Simulation summary

Ti3NiAl2C [Fd-3m] / GGA-PBE / mean atomic volume: 13.4 Å³ per atom
Ge2Si5C [Pmm2] / GFN1-xTB (tight binding) / DOS near E_F (about ±0.2 eV): 0.035 states/eV per atom
hexagonal boron nitride, -3% strain applied along the [11-20] axis / r²SCAN / m_e*: 0.55 m0
Si8C5Ge3 [Pm], at 10 GPa / MACE-MPA-0 (machine-learned potential) / mean atomic volume: 12.9 Å³ per atom
Cs2AlGaS4 [C2], +1.2% biaxial strain in the (001) plane / HSE06@PBE / calculated minimum direct band gap: 4.260 eV
In2Al5PAs6 [Cm], applied [100]–[010] shear of +1.8% / r²SCAN / mean nearest-neighbour distance: 2.458 angstrom / smallest first-neighbour distance of indium: 2.597 angstrom / longest In–neighbour distance in the first coordination sphere: 2.633 angstrom
MgCoO2 [R-3m], at 6 gigapascals / r²SCAN / maximum local spin moment: 2.560 μB
half-Heusler HfNiPb / LAK / enthalpy of formation: -0.21 eV per atom
HfWO4 [Pc] / SevenNet-l3i5 (machine-learned potential) / bulk modulus K: 213 GPa
EuTe [Fm-3m] / r²SCAN+rVV10 (remark: doubtful) / DOS near E_F (about ±0.2 eV): 0.436 states/eV per atom / spin polarization near E_F: 90.54 %
stishovite (silicon dioxide) [P4_2/mnm] / GW (G0W0 from PBE) / calculated minimum direct band gap: 7.865 eV [measured: optical gap 8.75 eV (single crystal, 290 K, optical absorption threshold)]
CaF2-type cobalt disilicide, biaxially strained by +1.6% in the (001) plane / GGA-PBEsol (remark: without LO-TO splitting) / top zone-centre optical mode: 358 cm-1
ZnSiS3 [R3c], +1% strain applied along the [0001] axis / PET-OMat-S (machine-learned potential) / E_strained − E_unstrained: 0.614 meV/atom / longitudinal stress in uniaxial tension (+) or compression (−): 1.100 GPa
hcp Ag [P63/mmc], -3% biaxial strain in the (0001) plane / SCC-DFTB (tight binding) (remark: without LO-TO splitting) / top zone-centre optical mode: 112 cm-1
Ti2Pt3Se10 [P-3m1], -2.4% biaxial strain in the (0001) plane / PBE+D3(BJ) / mean atomic volume: 20.2 Å³ per atom
La2GaAlO6 [P4/mmm] / GGA-PBEsol / calculated minimum direct band gap: 3.529 eV
TaVO5 [I4mm], at 20 gigapascals / GGA-PBEsol / dilatation ΔV/V: -21.02 %
rhombohedral lanthanum gallate [R-3c], +1.5% biaxial (0001) strain at constant perpendicular cell length / GGA-PBEsol (remark: without LO-TO splitting) / top zone-centre optical mode: 657 cm-1
MnSnTi2O6 [R3] / PET-OMat-S (machine-learned potential) / elastic stiffness c44: 17.85 GPa / Poisson's ratio (Voigt–Reuss–Hill average): 0.378 / longitudinal sound velocity v_l (polycrystalline): 5.570 km s⁻¹ / transverse acoustic velocity v_T in polycrystalline form: 2.471 km s⁻¹ / Debye temperature derived from elastic moduli: 363.3 K
ScInO3 [R3c], -3% biaxial strain in the (0001) plane / GGA-PBE / calculated bandgap energy: 2.87 eV
ordered Sn0.5Ge0.5 [P6_3/mmc] / GFN1-xTB (tight binding) / mean atomic volume: 21.4 Å³ per atom
Co3Ni2Cu3Al8 [Pmm2], at 5 gigapascals / EAM (force field) / mean atomic volume: 12.8 Å³ per atom
ScOF [R-3m] / GGA-PBEsol / static dielectric constant κ: 17.5
Lu2CdSe4 [Fd-3m], +1.5% biaxial (110) strain at constant perpendicular cell length / GGA-PBEsol / m_e*: 0.13 m0
SnZn2Sb2Te6 [R3m] / rev-vdW-DF2 / calculated bandgap energy: 0.00 eV
In2Ga3ScN6 [P3m1] / PET-OMAD-S (machine-learned potential) / lowest ω_opt(Γ) (< 0 if imaginary): 52.31 cm-1
MgZnSn2O6 [R3], biaxially strained by +3.6% in the (0001) plane / GGA-PBEsol (remark: doubtful) / E_strained − E_unstrained: 29.96 meV/atom
SrAl2HfO6 [Imm2], biaxially strained by +1% in the (100) plane / PET-OMat-S (machine-learned potential) / mean atomic volume: 10.7 Å³ per atom
HfZr2GeO8 [Cm] / r²SCAN (remark: doubtful) / directionally averaged hole effective mass (harmonic mean): 7.774 m0
CaCdCl4, 2D slab, uniaxial ΔL/L_0 = +3% along the in-plane direction orthogonal to a shortest lattice vector / RPBE / conduction band minimum below the vacuum level: 4.07 eV
B1 zinc(II) oxide, +4.5% biaxial (001) strain at constant perpendicular cell length / GW (G0W0 from PBE) / calculated bandgap energy: 1.25 eV [measured: unstrained ZnO (P63mc): band gap 3.3 eV (298 K)]
CdCrSe2 [R3m], -1% strain applied along the [11-20] axis / SevenNet-0 (machine-learned potential) / E_strained − E_unstrained: 0.191 meV/atom / longitudinal stress in uniaxial tension (+) or compression (−): -0.219 GPa